Calculated properties

- Nb2O2F3 (C2/c, monoclinic), (100) slab: r2SCAN (remark: may be polar) surface energy 0.9 J/m²
- ScHf3 (P63/mmc): r2SCAN elongation of the equilibrium shape 1.08, flatness of the equilibrium shape 1, share of the equilibrium shape on its main form of face 41 %, mean surface energy of the equilibrium shape 1.874 J/m², formation energy of a 5 nm particle 0.333 eV per atom, sphericity of the equilibrium shape 0.97
- CdBeO2 (I-42d): G0W0 with the Wannier-Mott model (from r2SCAN) (remark: with the binding by the Wannier-Mott model) calculated optical gap by G0W0 and the Bethe-Salpeter equation 3.25 eV, energy of the lowest direct exciton by G0W0 and the Bethe-Salpeter equation 3.36 eV
- Mn5Ge3 (P6_3/mcm, hexagonal): r2SCAN net magnetic moment 1.9 μB per atom [measured: saturation moment per atom = 1.56 μB (hexagonal Mn5Si3 (D8_8) type, earlier measurement)]
- Sc11Ge10 (I4/mmm): PBEsol net magnetic moment 0.0 μB per atom
- NiMoP2 (P6_3/mmc, hexagonal): r2SCAN net magnetic moment 0.0 μB per atom
- In2CuPSe2 (I-4m2, tetragonal), (001) slab: the study of adsorption in HSE06 (starting from r2SCAN's structures) adsorption energy of H by HSE06 1.47 eV
- PdGeTe4 (P2/m, monoclinic): r2SCAN+rVV10 calculated band gap 0.0 eV
- Sn2Ba3 (P4_32_12, tetragonal): the study of doping limits (r2SCAN+rVV10, against HSE06's band edges) n-type doping limit below the conduction-band bottom -0.225 eV, p-type doping limit above the valence-band top -0.42 eV
- BiAg3Te4 (C2/m, monoclinic): the RPA on formation and cohesion (on r2SCAN's orbitals) formation energy by the RPA -0.05 eV per atom, cohesive energy by the RPA 2.50 eV per atom
- LiAsSe2 (Cc, monoclinic): r2SCAN bulk modulus 23 GPa
- SnBi3S6 (Cmc2_1, orthorhombic), (110) slab: r2SCAN+rVV10 work function 4.3 eV
- monoclinic Cu2GeS3 (Cc), neutral S vacancy, S-rich: r2SCAN formation energy 1.7 eV
- CaSb2Te4 (R-3m, rhombohedral): HSEsol net magnetic moment 0.0 μB per atom
- Cu2GeTeS2 (Imm2), Ta on Cu's site: the study of a defect (r2SCAN, along one configuration coordinate) width of the defect's emission band at half its height, at 300 K 0.21 eV, defect's Huang-Rhys factor 6.6
- orthorhombic calcium titanium trioxide: r2SCAN volume 11 Å³ per atom [measured: volume = 11.17 Å³/atom (298 K, diffraction)]
- In2BeSe4 (I-42m, tetragonal), (101) slab: r2SCAN+rVV10 surface energy 0.7 J/m²
- NbN (niobium(III) nitride) (Fm-3m, cubic): r2SCAN density 8.27 g/cm³, cohesive energy 6.72 eV/atom, states at Fermi level 0.427 per eV per atom [measured: density = 8.47 g/cm³ (fcc), cohesive energy = 7.405 eV per atom (NaCl type)]
- Ag2KTe2 (P2_1/m, monoclinic), (103) slab: r2SCAN+rVV10 surface energy 0.4 J/m²
- WTiB (Cmcm, orthorhombic), (010) slab: PET-MAD, on structures that it relaxed and DFT didn't (remark: on the Ti side of (010), with the saddle 3.45 eV below the gas) barrier to splitting gaseous CO by a learned potential, which relaxed the structures 0.00 eV
- Mo2Er2C3 (C2/m, monoclinic), (20-1) slab: RPBE adsorption energy of CO by RPBE -2.11 eV
- Ga2Ag9Sr (I4_1/amd, tetragonal), (110) slab: r2SCAN work function 3.7 eV
- ScZrCN (R3m): r2SCAN shear modulus 162 GPa, Young's modulus 387 GPa
- Cu8Al15SiO32 (C2/m): r2SCAN+U shear modulus 92 GPa, Young's modulus 241 GPa